Computed values

Calculations on trigonal zinc hexafluorogermanate in P3̄1c, trigonal with PBEsol yield a volume of 11.6 Å³/atom.

Calculations on orthorhombic NiZr₃O in Cmcm, orthorhombic (uniaxially strained by +0.5% along [100]) with r2SCAN yield a volume of 16.1 Å³/atom.

Calculations on CuAu5 in C2/m with PET-OMat-S (machine-learned potential) yield a volume of 17.0 Å³/atom.

With PET-MAD-S 1.6 (machine-learned potential), we obtain for hexagonal CdBaNH in P6₃mc, hexagonal a volume of 18.8 Å³/atom.

Calculations on Ag2CuIn2 in C2/m with LDA yield a volume of 17.5 Å³/atom.

With PET-OMat-S (machine-learned potential), we obtain for Hf3TaN in Pm-3m a volume of 17.6 Å³/atom.

Measurements on GaBO3 (R-3c) find a volume of 8.53 Å³/atom (100 K, diffraction). With r2SCAN, we obtain for calcite-type gallium borate in R3̄c, rhombohedral a volume of 8.6 Å³/atom.

With r2SCAN, we obtain for monoclinic AlAgGeS₄ in C2, monoclinic a volume of 22.6 Å³/atom.

With PET-OMat-S (machine-learned potential), we obtain for hexagonal ZrHf₃C₂S₂ in P6̄m2, hexagonal (P6̄m2-ordered, unlike-pair fraction 15%) a volume of 15.1 Å³/atom.

Calculations on orthorhombic Zr₂C₃ in Cmcm, orthorhombic with r2SCAN+rVV10 yield a volume of 11.7 Å³/atom.

Calculations on tetragonal PdMoWV in P4/nmm, tetragonal with r2SCAN yield a volume of 15.0 Å³/atom.

Calculations on monoclinic HgCdZn₃SeTe₄ in Pm, monoclinic (uniaxially strained by +3% along [010]) with PBEsol yield a volume of 29.6 Å³/atom.